C24H12Cl4N4O2S8 (P-1): calculated and measured properties

Volume. Calculations give 12.55 Å³/atom with r2SCAN+rVV10, 12.71 Å³/atom with rVV10, 12.67 Å³/atom with r2SCAN+D3(BJ), 12.64 Å³/atom with HSE06+D3(BJ) and 11.74 Å³/atom with DFT-LDA. Measurements give 13.26 Å³/atom (293 K, diffraction).